Calculated properties

Within AM05, CdPbSSe [Pmm2] (on the lattice of PbMgSSe) is found to have a density of states within about 0.2 eV of the Fermi energy of 0.065 states/eV per atom.
Mo3TaW3 [Cm] was studied in DFT-LDA, where its density of states within about 0.2 eV of the Fermi energy equals 0.462 states/eV per atom.
rock-salt CTi (at 6 GPa) was studied in GGA-PBEsol, where its density of states within about 0.2 eV of the Fermi energy equals 0.148 states/eV per atom.
Within PW91, Hf3ZrN2 [Amm2] (at 20 GPa) is found to have a density of states within about 0.2 eV of the Fermi energy of 0.436 states/eV per atom.
Within optB86b-vdW, InS [Fm-3m] is found to have a density of states within about 0.2 eV of the Fermi energy of 0.500 states/eV per atom, an average band velocity magnitude at EF of 7.611 10⁵ m/s and an energy per atom referenced to the P63/mmc structure of 59.15 meV atom⁻¹.
Within BLYP, LaBiRu2O6 [R3] is found to have a density of states within about 0.2 eV of the Fermi energy of 0.627 states/eV per atom, a spin polarization ratio near the Fermi energy of -68.75 % and a largest atomic spin magnetic moment of 0.643 μ_B.
Within PW91, MgRuSb2 [R3m] is found to have a density of states within about 0.2 eV of the Fermi energy of 0.753 states/eV per atom and an average band velocity magnitude at EF of 3.973 10⁵ m/s.
Within r2SCAN+rVV10, ordered PtIn1.5Ga0.5 [P-4m2] is found to have a density of states within about 0.2 eV of the Fermi energy of 0.384 states/eV per atom.
Within r2SCAN meta-GGA, C2SiW [I-42d] (+2% biaxial strain in the (001) plane) is found to have a density of states within about 0.2 eV of the Fermi energy of 0.672 states/eV per atom.
AuPtSn2 [P-3m1] was studied in GGA-PBE, where its density of states within about 0.2 eV of the Fermi energy equals 0.470 states/eV per atom and its average band velocity magnitude at EF equals 7.280 10⁵ m/s.
ordered CdS0.75Se0.25 [C2/m] (-1.5% biaxial strain in the (001) plane) was studied in PBEsol+D3(BJ), where its density of states within about 0.2 eV of the Fermi energy equals 0.082 states/eV per atom.
Hf2Si [R-3m] was studied in GGA-PBE, where its density of states within about 0.2 eV of the Fermi energy equals 0.414 states/eV per atom, its average band velocity magnitude at EF equals 3.109 10⁵ m/s, its arithmetic mean of the Voigt and Reuss shear moduli equals 36.50 GPa, its Young's modulus (Voigt–Reuss–Hill average) equals 98.33 GPa, its c11 equals 127.0 GPa and its c12 equals 94.52 GPa.
Within WC, CGeSnTa [P3m1] is found to have a density of states within about 0.2 eV of the Fermi energy of 0.505 states/eV per atom.
Within r2SCAN meta-GGA, Ti3V2N5 [R-3m] (+3% uniaxial strain along [0001], other dimensions held) (remark: doubtful) is found to have a density of states within about 0.2 eV of the Fermi energy of 0.510 states/eV per atom and an energy relative to the unstrained structure of 12.92 meV atom⁻¹.
ordered IrNiSi0.5Ge0.5 [P3m1] (at 2.5 GPa) was studied in GGA-PBEsol, where its density of states within about 0.2 eV of the Fermi energy equals 0.599 states/eV per atom.
FeNi2O6Te [R3] was studied in GGA-PBE (remark: not the ground state), where its density of states within about 0.2 eV of the Fermi energy equals 0.269 states/eV per atom, its spin polarization ratio near the Fermi energy equals -92.23 % and its largest atomic spin magnetic moment equals 3.823 μ_B.
Within GGA-PBE, a sheet of RuOCl2 is found to have a density of states within about 0.2 eV of the Fermi energy of 0.256 states/eV per atom.
Within GGA-PBEsol, CoLaO3 [Imma] (-4.5% biaxial strain in the (010) plane) is found to have a density of states within about 0.2 eV of the Fermi energy of 0.529 states/eV per atom, a spin polarization ratio near the Fermi energy of -44.77 %, a largest atomic spin magnetic moment of 0.806 μ_B, an energy relative to the unstrained structure of 45.66 meV atom⁻¹ and a mean in-plane normal stress in the tension-positive convention of -15.83 GPa.
Within GGA-PBE, ordered Ba0.5Ca0.5RuO3 [P4/mmm] (remark: doubtful) is found to have a density of states within about 0.2 eV of the Fermi energy of 0.462 states/eV per atom and a largest atomic spin magnetic moment of 1.280 μ_B.
GaNbSe4 [P2/m] (on the lattice of GaNbS4) was studied in GGA-PBEsol, where its density of states within about 0.2 eV of the Fermi energy equals 0.361 states/eV per atom.
Within GGA-PBE, ordered In0.5Al0.5Te [R-3m] (on the lattice of LiAlTe2) is found to have a density of states within about 0.2 eV of the Fermi energy of 0.374 states/eV per atom and an average band velocity magnitude at EF of 8.005 10⁵ m/s.
La2NiSb4Zn [P-4m2] was studied in AM05, where its density of states within about 0.2 eV of the Fermi energy equals 0.339 states/eV per atom.
Within GGA-PBE, NiPt [R-3m] is found to have a density of states within about 0.2 eV of the Fermi energy of 1.444 states/eV per atom, an average band velocity magnitude at EF of 3.348 10⁵ m/s, a spin polarization ratio near the Fermi energy of -66.84 % and a largest atomic spin magnetic moment of 0.814 μ_B. When Ni0.5Pt0.5 (alloy, Fm-3m) is measured, the ordered moment is 0.28 μB (for Ni, magnetic diffuse neutron scattering).
CSi [P63/mmc] was studied in GGA-PBEsol, where its density of states within about 0.2 eV of the Fermi energy equals 0.117 states/eV per atom and its energy per atom referenced to the R3m structure equals 708.2 meV atom⁻¹.
Within GGA-PBE, Fe2Ni3Pt3 [P4mm] (-1% uniaxial strain along [001]) is found to have a density of states within about 0.2 eV of the Fermi energy of 0.903 states/eV per atom, a spin polarization ratio near the Fermi energy of -57.66 % and a largest atomic spin magnetic moment of 3.030 μ_B.
Within GGA-PBEsol, ordered W0.5Mo0.5 [R-3m] (at 9 GPa) (remark: doubtful: the k-mesh, or the interpolation on it, may be too coarse) is found to have a density of states within about 0.2 eV of the Fermi energy of 0.767 states/eV per atom and an average band velocity magnitude at EF of 6.891 10⁵ m/s.
TaNbC2 [P-6m2] (+1.6% biaxial strain in the (0001) plane) was studied in GGA-PBE, where its density of states within about 0.2 eV of the Fermi energy equals 0.447 states/eV per atom, its average band velocity magnitude at EF equals 6.124 10⁵ m/s, its energy relative to the unstrained structure equals 11.07 meV atom⁻¹ and its mean in-plane normal stress in the tension-positive convention equals 8.039 GPa.
ordered HgS0.5Se0.5 [R-3m] was studied in PW91, where its density of states within about 0.2 eV of the Fermi energy equals 0.425 states/eV per atom and its average band velocity magnitude at EF equals 4.569 10⁵ m/s.
Within r2SCAN meta-GGA, NaCl-type InTe (at 0.5 GPa) is found to have a density of states within about 0.2 eV of the Fermi energy of 0.473 states/eV per atom and an average band velocity magnitude at EF of 9.611 10⁵ m/s.
Within GGA-PBEsol, hcp Ir [P63/mmc] (+3% biaxial strain in the (11-20) plane, other dimensions held) is found to have a density of states within about 0.2 eV of the Fermi energy of 1.353 states/eV per atom.
HfSeTe [P-6m2] was studied in GGA-PBE, where its density of states within about 0.2 eV of the Fermi energy equals 0.325 states/eV per atom.
Within LAK, HfSe4Sn [Cmmm] is found to have a density of states within about 0.2 eV of the Fermi energy of 0.104 states/eV per atom.